Simulation summary

PET-OMAD-S (machine-learned potential) run on Y2Ga2AlInN6 (P1, triclinic), uniaxial strain ε = +0.75% along [001] finished: strain-induced change in total energy = 0.343 meV per atom, σ_uniaxial (tensile > 0) = 1.060 GPa
DFT-LDA run on Pt2SSeTe2 (Pm, monoclinic), -2% (001) biaxial strain finished: N(E) within ~0.2 eV of E_F = 0.332 states/eV per atom
WC run on CoSi (F-43m, cubic) finished: N(E) within ~0.2 eV of E_F = 0.490 states/eV per atom, avg. Fermi velocity v_F = 5.826 10⁵ m/s, ΔE relative to P213 = 1069 meV per atom
DFT (PBE) run on TiN (P63/mmc, hexagonal) finished: atomic volume = 9.6 A^3/atom; vs measured: TiN (Fm-3m): volume = 9.51 Å³/atom (diffraction)